| Formula | Symmetry | Case | Method | Cell volume per atom [Å^3/atom] | experimental value |
|---|---|---|---|---|---|
| cubic TiMoCo$_6$ | Fm$\bar{3}$m | - | LDA | 11 | - |
| rhombohedral In$_3$GaAl$_3$P$_7$ | R3m | - | HSE06 | 23 | - |
| alpha-alane (aluminum hydride) | - | at p = 20 GPa | r²SCAN | 6 | AlH3 (Pnnm) at ambient pressure: volume 9.52 Å³/atom (293 K, diffraction) |
| trigonal Sc$_3$As$_2$S | P$\bar{3}$m1 | - | PBEsol | 19 | - |
| orthorhombic MgRh$_4$Al$_3$ | Cmmm | - | PET-OMAD-S (machine-learned potential) | 13 | - |
| tetragonal Rb$_2$CaMgAs$_2$ | P$\bar{4}$m2 | - | PET-OMat-S+D3(BJ) (machine-learned potential) | 31 | - |
| hexagonal Re$_2$GaC | P6$_3$/mmc | - | PBEsol | 12 | - |
| CaF2-type nickel disilicide | - | +1.5% (001) biaxial strain | r²SCAN | 13 | unstrained NiSi2 (Fm-3m): volume 13.17 Å³/atom (diffraction) |